r2SCAN+rVV10 run on WMo3Se6Te2 (space group Cm) finished: calculated widest gap near the Fermi level = 0.847 eV, calculated gap between filled and empty levels = 0.847 eV
OFR2 run on GeSi13 (space group No. 8) finished: calculated widest gap near the Fermi level = 0.632 eV, calculated gap between filled and empty levels = 0.632 eV
hybrid DFT (HSE06) run on SnCd2O4 (space group No. 55), Si dopant on a Cd site (Si(Cd)), 1-in-8 replacement finished: calculated widest gap near the Fermi level = 1.044 eV, calculated gap between filled and empty levels = 0.000 eV
DFT (r2SCAN) run on InBiO3 (space group No. 62), Tl dopant on an In site (Tl(In)), 1-in-8 replacement finished: calculated widest gap near the Fermi level = 2.478 eV, calculated gap between filled and empty levels = 2.478 eV
hybrid DFT (HSE06) run on Ga7P3As4 (space group No. 44), Ge dopant on a Ga site (Ge(Ga)) (site 4 of 7), 1-in-14 replacement finished: calculated widest gap near the Fermi level = 1.159 eV, calculated gap between filled and empty levels = 0.000 eV
hybrid DFT (HSE06) run on Zn2CdTe3 (space group No. 156), I dopant on a Te site (I(Te)) (site 1 of 6), 1-in-18 replacement finished: calculated widest gap near the Fermi level = 1.454 eV, calculated gap between filled and empty levels = 0.000 eV
DFT (LDA) run on Al2GaInO6 (space group No. 148), Cd dopant on an In site (Cd(In)), 1-in-4 replacement finished: calculated widest gap near the Fermi level = 2.825 eV, calculated gap between filled and empty levels = 0.000 eV
DFT (r2SCAN) run on monoclinic WMgO4, Na dopant on a Mg site (Na(Mg)), 1-in-4 replacement finished: calculated widest gap near the Fermi level = 3.386 eV, calculated gap between filled and empty levels = 0.399 eV; vs experimental value: undoped WMgO4 (wolframite, P2/c): band gap 4.06 eV (direct, optical absorption)
hybrid DFT (HSE06) run on In4P3Sb (space group No. 1), neutral vacancy on the In sublattice (V(In)) (site 1 of 4), simulation box of 32 atoms (remark: doubtful: a hybrid seldom loses a moment, so this one has probably kept a false state from its start) finished: calculated widest gap near the Fermi level = 0.446 eV, calculated gap between filled and empty levels = 0.000 eV, net spin moment of the cell = 0.000 μB, largest spin moment on one atom = 0.000 μB
DFT (r2SCAN) run on In2Ba2O5 (space group No. 25), Cd dopant on an In site (Cd(In)) (6-fold site), 12.5% Cd doping finished: calculated widest gap near the Fermi level = 0.795 eV, calculated gap between filled and empty levels = 0.000 eV; vs experimental value: In2Ba2O5 (Ima2): optical gap 2.94 eV (at an unstated temperature, by diffuse reflectance spectroscopy, on a polycrystal)
hybrid DFT (HSE06) run on isokite (MgCaPO4F), neutral vacancy on the F sublattice (V(F)), simulation box of 32 atoms finished: calculated widest gap near the Fermi level = 4.067 eV, calculated gap between filled and empty levels = 2.089 eV, net spin moment of the cell = 1 μB, largest spin moment on one atom = 0.050 μB
HSE06+D3(BJ) run on Pt2TiS5Se (space group No. 156) finished: calculated widest gap near the Fermi level = 0.337 eV, calculated gap between filled and empty levels = 0.337 eV